Calculated properties

- Ti3TaN4 in No. 221: r²SCAN volume per atom 9.8 Å³/atom
- Ca6Cd2O in No. 12: r²SCAN+rVV10 volume per atom 27.5 Å³/atom
- AgMg2InS4(1 1 0) slab in No. 31, slab: large: the study of adsorption in HSE06 (starting from r²SCAN's structures) HSE06 adsorption energy of H2O -1.18 eV
- Ba2GaHP4O14 in No. 2: r²SCAN+rVV10 bulk modulus 71 GPa
- MoSbOF9 in No. 2, no spin: r²SCAN+rVV10 volume per atom 14.1 Å³/atom; vs measured: MoSbOF9 (P21/c): volume 15.52 Å³/atom (diffraction)
- Cu4Mo5O17 in P-1: HSE06 calculated min. direct gap 1.70 eV
- YNiGe2 in No. 63: r²SCAN volume per atom 17.6 Å³/atom
- CeBr2 in P63/mmc: r²SCAN+rVV10 interlayer sliding barrier 1.35 meV Å⁻²